formula & space group & case & functional & cell volume per atom [Å³ per atom] & observed \\
\hline
W2TeO9 & P4/mmm & - & PET-OMAD-S (machine-learned potential) & 14.2 & - \\
Zn$_4$RbAs$_3$ & No. 123 & ε$_{biax}$ = -1.5% in the (001) plane & r²SCAN & 22.0 & unstrained Zn4RbAs3 (P4/mmm): volume 22.52 Å³/atom (200 K, diffraction) \\
TiNbSi2 & Immm & - & PBE & 15.3 & - \\
VMoTi$_2$Si$_4$ & No. 25 & ε$_{biax}$ = +3% in the (010) plane & PBE & 15.0 & - \\